Simulation summary

When S-phase MgCuAl2 is calculated with PBEsol, the volume is 16.2 Å^3/atom. In the lab, it shows a volume of 16.55 Å³/atom (diffraction).

We ran PET-OMat-S (machine-learned potential) on orthorhombic InAlAsSb (space group Pmm2, orthorhombic) and found that its volume is 29.7 Å^3/atom.

When B2 YZn is calculated with MS2, the volume is 22.3 Å^3/atom. Experimentally, YZn (Pm-3m) has a volume of 22.90 Å³/atom (diffraction).

When monoclinic Bi2SbAsSe3Te3 (space group Pm, monoclinic) is calculated with PET-OMat-S+D3(BJ) (machine-learned potential), the volume is 28.9 Å^3/atom.

When α-SnO (space group P4/nmm) is calculated with LDA, the volume is 16.7 Å^3/atom. Measurements on it find a volume of 17.48 Å³/atom (diffraction).

We ran PET-MAD-S 1.6+D3(BJ) (machine-learned potential) on InGaPAs (space group Pmm2) and found that its volume is 23.8 Å^3/atom.

When Ta2Mo8Ge3Si3 (space group C2) is calculated with r2SCAN, the volume is 15.0 Å^3/atom.

When monoclinic AlGa7P7Sb (space group Cm, monoclinic) is calculated with GFN1-xTB (tight binding), the volume is 23.0 Å^3/atom.

When cubic KTlF3 (space group Fm-3m, cubic) is calculated with PET-OMAD-S (machine-learned potential), the volume is 20.9 Å^3/atom.

When orthorhombic SrPd2Ge2 (space group Fmmm, orthorhombic) is calculated with PBEsol, the volume is 19.4 Å^3/atom.

We ran PET-OMat-S (machine-learned potential) on Zn3WN4 (space group Pmn21) and found that its volume is 12.6 Å^3/atom.

We ran PET-MAD-S 1.6+D3(BJ) (machine-learned potential) on monoclinic Na3Li3Cl4I2 (space group P2/m, monoclinic) and found that its volume is 22.1 Å^3/atom.

We ran PET-OMat-S (machine-learned potential) on tetragonal MnAu4 (space group I4/m, tetragonal) and found that its volume is 17.3 Å^3/atom.

When monoclinic Ta2NbWO6 (space group Cm, monoclinic) is calculated with PBEsol, the volume is 11.2 Å^3/atom.

We ran r²SCAN+D3(BJ) on HfZr2S2Se2Te2 (space group C2) and found that its volume is 27.1 Å^3/atom.

We ran MACE-MPA-0+D3(BJ) (machine-learned potential) on trigonal AlIn5N6 (space group P31m, trigonal) and found that its volume is 14.7 Å^3/atom.

When orthorhombic PdNiGeSi (space group Pmc2_1, orthorhombic) is calculated with PET-OMat-S (machine-learned potential), the volume is 14.4 Å^3/atom.

When hexagonal TaW2N3 (space group P-6m2, hexagonal) is calculated with PBE, the volume is 10.5 Å^3/atom.

When tetragonal LuB2C2 (space group P4/mbm, tetragonal) is calculated with r2SCAN, the volume is 9.7 Å^3/atom. Experimentally, it has a volume of 9.76 Å³/atom (diffraction).

When Pd3Pt3Si2Ge (space group Pm) is calculated with PET-OMat-S (machine-learned potential), the volume is 15.0 Å^3/atom.

We ran LDA on trigonal Al2GaP2As (space group P3m1, trigonal) and found that its volume is 20.8 Å^3/atom.

We ran PBEsol on orthorhombic NbRu3Al2 (space group Cmmm, orthorhombic) and found that its volume is 14.0 Å^3/atom.

When monoclinic GaAl5As6 (space group C2/m, monoclinic) is calculated with SevenNet-0 (machine-learned potential), the volume is 18.9 Å^3/atom.

When anti-CdCl2-type Cs2O is calculated with PBE (remark: doubtful: it relaxed to a cell whose proportions differ from the given one's by over 8%), the volume is 40.2 Å^3/atom. In experiments on it, the volume is 33.10 Å³/atom (diffraction).

We ran PBE on orthorhombic Hf2ZrTiO8 (space group C222, orthorhombic) and found that its volume is 13.6 Å^3/atom.

When HfCuGe (space group I4/mmm) is calculated with PET-OMat-S (machine-learned potential), the volume is 16.2 Å^3/atom.

When tetragonal Ba5CaN2Sb2 (space group I4/mmm, tetragonal) is calculated with PBE, the volume is 32.0 Å^3/atom.

We ran PBEsol on B1 InN and found that its volume is 12.6 Å^3/atom. As measured, InN (P63mc) has a volume of 15.39 Å³/atom (diffraction).

We ran PET-OMat-S (machine-learned potential) on monoclinic SrHf5 (space group P2/m, monoclinic) and found that its volume is 25.2 Å^3/atom.

We ran MACE-MPA-0 (machine-learned potential) on anatase-type ZrO2 and found that its volume is 15.0 Å^3/atom. Experiment gives ZrO2 (P21/c) a volume of 11.74 Å³/atom (diffraction).

When orthorhombic Sn3SiO8 (space group Cmmm, orthorhombic) is calculated with MACE-MPA-0 (machine-learned potential), the volume is 11.3 Å^3/atom.

We ran PET-MAD-S 1.6 (machine-learned potential) on cubic perovskite RbMgH3 and found that its volume is 13.6 Å^3/atom.